PbCaSeO<sub>6</sub> [P312, trigonal] by r2SCAN → average volume per atom 13.2 Å^3/atom
Na2WO4 [I-42m] by PBEsol → average volume per atom 19.0 Å^3/atom; vs observed: Na2WO4 (Fd-3m): volume 13.59 Å³/atom (298 K, diffraction)
HgCd<sub>2</sub>Mg<sub>2</sub>S<sub>5</sub> [Imm2, orthorhombic] by MACE-MPA-0 (machine-learned potential) → average volume per atom 25.1 Å^3/atom
VCsI<sub>3</sub> [P6<sub>3</sub>/mmc, hexagonal] by LDA+U (remark: not the ground state) → average volume per atom 36.2 Å^3/atom; vs observed: volume 38.72 Å³/atom (diffraction)
VNb<sub>2</sub>Ta<sub>2</sub>N<sub>5</sub> [P3m1, trigonal] by MS-PBEl → average volume per atom 10.4 Å^3/atom
Mg<sub>2</sub>PbSeTe<sub>2</sub> [Cm, monoclinic] by MACE-MPA-0 (machine-learned potential) → average volume per atom 35.7 Å^3/atom
Mo<sub>4</sub>NbTi [P-3m1, trigonal] by r2SCAN → average volume per atom 16.0 Å^3/atom
RuSc<sub>2</sub>PbO<sub>6</sub> [R3, rhombohedral], under biaxial strain of +2% in the (0001) plane by HSE06 → average volume per atom 12.9 Å^3/atom
stannous selenide (SnSe) [R-3m, rhombohedral] by rVV10 → average volume per atom 30.0 Å^3/atom; vs observed: SnSe (Fm-3m): volume 27.27 Å³/atom (diffraction)
RhAgS<sub>2</sub> [P-3m1, trigonal] by r2SCAN+D3(BJ)-ATM → average volume per atom 17.0 Å^3/atom
CaCu3B [P4mm] by r2SCAN+rVV10 → average volume per atom 13.7 Å^3/atom
Ba2Nb2O7 [C2/m], +1.5% uniaxial strain along [010] by LDA → average volume per atom 19.4 Å^3/atom
Pt<sub>2</sub>IBr<sub>3</sub> [P1, triclinic] by PET-MAD-S 1.6 (machine-learned potential) → average volume per atom 30.4 Å^3/atom
MoF5 [C2/c] by r2SCAN+rVV10 → average volume per atom 13.1 Å^3/atom; vs observed: MoF5 (C2/m): volume 14.65 Å³/atom (diffraction)
CsCl-type MgAu, under biaxial strain of +1.5% in the (001) plane by HSE06 (remark: doubtful: the k-mesh, or the interpolation on it, may be too coarse) → average volume per atom 18.0 Å^3/atom; vs observed: unstrained MgAu (Pm-3m): volume 17.31 Å³/atom (diffraction)
Zn<sub>3</sub>HgS<sub>4</sub> [P-43m, cubic] by HSE06 → average volume per atom 21.3 Å^3/atom
Sn<sub>2</sub>Pb<sub>3</sub>S<sub>4</sub>Se [R3m, rhombohedral], under biaxial strain of -1.6% in the (0001) plane by r2SCAN → average volume per atom 25.9 Å^3/atom
CaSrNI [P-3m1, trigonal] by PET-OMat-S (machine-learned potential) → average volume per atom 25.2 Å^3/atom
MgSc<sub>2</sub>S<sub>4</sub> [R3m, rhombohedral] by SevenNet-l3i5 (machine-learned potential) → average volume per atom 22.8 Å^3/atom; vs observed: MgSc2S4 (Fd-3m): volume 21.43 Å³/atom (diffraction)
In<sub>3</sub>AuBa [I4mm, tetragonal] by PET-MAD-S 1.6 (machine-learned potential) → average volume per atom 27.8 Å^3/atom
Fe2Ta2TeSe5 [Pm] by r2SCAN+D3(BJ) (remark: not the ground state) → average volume per atom 23.0 Å^3/atom
NiPtCo<sub>2</sub>Si<sub>2</sub> [P-4m2, tetragonal] by HSE06 → average volume per atom 12.6 Å^3/atom
Ti2NiPdGa2 [P-6m2], at 12 GPa by LDA → average volume per atom 12.8 Å^3/atom
Pt<sub>3</sub>Y<sub>2</sub>Si [R-3m, rhombohedral] by PBEsol → average volume per atom 17.6 Å^3/atom